Computed values

* NaMgMnGe2 in P4/nmm: DFT (r2SCAN) formation energy from the elements -0.12 eV/atom
* Po$_{2}$O$_{6}$C in Cmc2$_{1}$, orthorhombic: r2SCAN+rVV10 (remark: without LO-TO splitting) highest Γ-point phonon frequency 1515 cm-1
* PaCsO$_{3}$ in Pm$\bar{3}$m, cubic: DFT (r2SCAN) V/N 17.4 Å³/atom
* BeLi$_{6}$O$_{4}$ in P4$_{2}$/nmc, tetragonal, temperature: 300, bands: hse06, carriers: holes, doping: 19: r2SCAN's bands fitted to HSE06's (with spin-orbit coupling) band-gap energy of the bands employed, from HSE06 with spin-orbit coupling (SOC) 7.14 eV
* AlKSiS$_{4}$ in I222, orthorhombic: r2SCAN+rVV10 crystallographic density D$_{x}$ 2.10 g/cc, cohesion energy 4.36 eV/atom
* In$_{3}$NaSe$_{3}$ in Pnnm, orthorhombic: r2SCAN+rVV10 net magnetization 0.00 μ_B/atom
* HfSe$_{2}$ in R$\bar{3}$m, rhombohedral: optB86b-vdW V/N 25.6 Å³/atom
* In$_{2}$MgTe$_{3}$ in Immm, orthorhombic: a learned potential, which relaxed it where DFT didn't equilibrium volume predicted by a machine-learned interatomic potential 28.26 Å³/atom, formation energy (MLIP relaxation, no DFT) -0.552 eV/atom, ML-predicted energy above hull at the ML-relaxed geometry 82 meV atom⁻¹
* Ag$_{3}$Rb$_{2}$CsAs$_{2}$ in R$\bar{3}$m, rhombohedral: r2SCAN+rVV10 theoretical E$_{P}$ at the smallest direct gap 3.17 eV, theoretical energy of the absorption threshold above the fundamental gap 0.04 eV
* KBP$_{2}$O$_{7}$ in P$\bar{1}$, triclinic: r2SCAN, of the electrons alone, at long wavelengths Δn 0.036, refraction index 1.486
* CaSc2O4 in Fd-3m: hybrid DFT (HSE06) net magnetization 0.00 μ_B/atom
* LaNi2Sb2 in I4/mmm: DFT (r2SCAN) formation energy from the elements -0.70 eV/atom
* BrCl in Aem2, orthorhombic: the Bethe-Salpeter equation (on r2SCAN's bands) lowest singlet exciton binding energy from the Bethe–Salpeter equation 1.392 eV, energy of the first bright exciton relative to the lowest singlet exciton 338 meV, exciton singlet–triplet splitting 701.6 meV
* LiFeP in P4/nmm: DFT (r2SCAN) theoretical VBM–CBM gap 0.00 eV
* AuYSi in P6$_{3}$/mmc, hexagonal: DFT (PBE) smallest principal plasma frequency 3.04 eV, max. eigenvalue of the ω$_{p}$ tensor 3.47 eV, root-mean-square band velocity at E$_{F}$ 4.30 10⁵ m/s, electron mean free path–resistivity product λρ_0 22.5 10⁻¹⁶ Ω m², ρ × λ (best axis) 18.7 10⁻¹⁶ Ω m², resistivity–mean free path product along the least favorable axis 25.1 10⁻¹⁶ Ω m²
* VCu$_{2}$RbS$_{4}$ in Ama2, orthorhombic: r2SCAN+rVV10 V/N 22.1 Å³/atom [experimental value: volume = 22.71 Å³/atom (293 K, diffraction)]